We ran r2SCAN on AgZnInSe3 (space group #8) (remark: doubtful) and found that its direction-averaged hole mass m_h (harmonic mean) is 0.836 m_e. We ran r²SCAN+SOC on Ba2AuSi(11-20) (space group #160) (8.9 Å slab) and found that its workfunction is 2.40 eV. We ran PBEsol on the (110) surface of CaInBr3 (space group Cmcm) (8.0 Å film) and found that its electron affinity is 2.98 eV. When MnAgIn2SeS3 (space group #8) is calculated with PBEsol, the density ρ is 4.846 g/cc, the mean nearest-neighbour distance is 2.423 angstrom, the length of lattice vector a is 8.357 angstrom, the lattice constant b is 8.215 angstrom, the length of lattice vector c is 7.017 angstrom and the lattice angle β of the conventional cell is 126.1 °. When a phosphorus-for-oxygen substitution (site 2 of 2) in CaNi4O8 (space group #166) (12.5% P-doped) is calculated with r2SCAN (remark: doubtful: the cells may differ in a second way, such as a distortion that only some of them made, so their differences needn't come from the stated change), the maximum spin magnetic moment on a single atom is 0.819 μB. We ran HSE03 on InAl2As2Sb(100) (space group #119) (10.6 Å slab) and found that its calculated band-gap energy is 1.01 eV. When a neutral tellurium self-interstitial in Cd4HgZnTe6 (space group #146) (24-atom supercell, elemental reference states) is calculated with r²SCAN+SOC (remark: doubtful: it includes the strain energy of another functional's geometry), the E_form is 1.64 eV. We ran HSE06 on ordered CsK0.5Rb0.5Te3 (space group #8) and found that its m_e* is 0.41 m_e. We ran optB86b-vdW on a (110) slab of ThIrBi (thickness t ≈ 7 Å) and found that its workfunction is 3.78 eV. When PtCoO2 delafossite is calculated with HSE06, the near-Fermi-level density of states (DOS, window half-width ≈ 0.4 eV) is 0.091 states/eV per atom. We ran r²SCAN+SOC on a neutral Ta-on-W antisite in Ta5W (space group Cmmm) (24-atom cell) and found that its near-Fermi-level density of states (DOS, window half-width ≈ 0.4 eV) is 1.139 states/eV per atom. We ran r²SCAN-L on Sr5Au2Ga (space group Fmmm) and found that its near-Fermi-level density of states (DOS, window half-width ≈ 0.4 eV) is 0.776 states/eV per atom. When Rh4Pt5 (space group #139) is calculated with LDA, the near-Fermi-level density of states (DOS, window half-width ≈ 0.4 eV) is 1.558 states/eV per atom. When Y2Ir6B (space group #225) is calculated with PET-OMat-S (machine-learned potential), the VRH Poisson's ratio is 0.281, the isotropic aggregate V_P is 4.846 km/s, the polycrystalline transverse sound velocity is 2.672 km/s and the Debye temperature from elastic constants is 354.9 K. We ran LDA on the neutral niobium vacancy in PtNb2S4Se2 (space group #12) (27-atom supercell, elemental reference states) (remark: doubtful: it includes the strain energy of another functional's geometry) and found that its E_form is 6.53 eV. When Ba2CdP2(100) (space group #36) (8.9 Å slab) is calculated with PBEsol, the electron affinity is 2.69 eV. When a sulfur-for-oxygen substitution in Rb2PdO2 (space group #71) (1 in every 14 substituted) is calculated with HSE06, the ΔE_sub is 0.63 eV. We ran WC on ordered K1.5Na0.5O (space group #164) (remark: doubtful: it includes the strain energy of another functional's geometry) and found that its ΔE_mix vs. P-3m1 Na2O and P-3m1 K2O is 5.897 meV per atom. We ran r2SCAN on Bi3SbGe2O10 (space group #1) and found that its m_e* is 0.53 m_e. When a tantalum-for-zirconium substitution in a sheet of ordered Zr0.5Ti0.5I2 (1 in every 6 substituted) is calculated with PBEsol, the cell spin magnetic moment is 1 μB and the maximum spin magnetic moment on a single atom is 0.257 μB. When the neutral aluminum vacancy in ordered Ga0.5Al0.5As0.25Sb0.75 (space group #25) (32-site supercell) is calculated with r2SCAN, the mean radial displacement of the defect's first coordination shell (positive outward) is -0.255 angstrom and the largest displacement magnitude among host-lattice atoms is 0.383 angstrom. When Hf2PtNiSi2(11-20) (space group #160) (10.4 Å slab) is calculated with HSE12s (remark: doubtful: it includes the strain energy of another functional's geometry), the surface energy is 2.36 J/m^2. We ran r2SCAN on a cadmium-for-silver substitution in Ba2AgZn3 (space group #69) (1 in every 4 substituted) and found that its near-Fermi-level density of states (DOS, window half-width ≈ 0.4 eV) is 0.710 states/eV per atom. When neutral boron at an interstitial site in Ba2MoO4 (space group #139) (35-site supercell) is calculated with vdW-DF2, the near-Fermi-level density of states (DOS, window half-width ≈ 0.4 eV) is 0.376 states/eV per atom. We ran HSE06 on a lead-for-gold substitution in TiAu4 (space group #12) (1 in every 24 substituted) and found that its ΔE_sub is 2.04 eV. We ran TASK on FePt3 (space group #194) and found that its near-Fermi-level density of states (DOS, window half-width ≈ 0.2 eV) is 0.516 states/eV per atom, its spin polarization near the Fermi level is -21.17 % and its maximum spin magnetic moment on a single atom is 3.668 μB. When FePt3 (Pm-3m) is measured, the ordered moment is 3.3 μB (for Fe, neutron diffraction). We ran r2SCAN on CuInSTe(010) (space group #9) (8.2 Å slab) and found that its surface energy is 0.39 J/m^2. We ran HSE06 on 2H-WTe2 (space group P63/mmc) and found that its calculated largest gap near E_F is 1.231 eV and its calculated E_LUMO − E_HOMO is 1.231 eV. Experiment gives WTe2 (1T' monolayer, Pmn21) a band gap of 0.06 eV (monolayer, film, doped, ARPES). We ran PET-MAD-S 1.6 (machine-learned potential) on the neutral lead vacancy (site 1 of 4) in Pb6SeTe5 (space group #47) (24-atom supercell, elemental reference states) and found that its E_form is 1.27 eV. When Ti3B2 (space group #127) is calculated with r2SCAN, the near-Fermi-level density of states (DOS, window half-width ≈ 0.4 eV) is 0.929 states/eV per atom. When a beryllium-for-silicon substitution in alpha-cristobalite SiO2 (space group #92) (1 in every 8 substituted) is calculated with PBEsol, the cell spin magnetic moment is 2 μB and the maximum spin magnetic moment on a single atom is 0.393 μB. We ran PBEsol on Ba2MgAgAl4 (space group #12) and found that its polycrystalline transverse sound velocity is 2.408 km/s and its Debye temperature from elastic constants is 264.3 K.